DFT results

Calculations on FeNiP₂Br₂ in Pm (-2.4% biaxial strain in the (001) plane) with PBEsol yield a theoretical E_gap of 0.00 eV.
Calculations on YBi in Fm3̄m (on the lattice of YSb) with optB86b-vdW yield a theoretical E_gap of 0.00 eV. Experimentally, unstrained YBi (Fm-3m) has a band gap of 0 eV (metallic, no gap).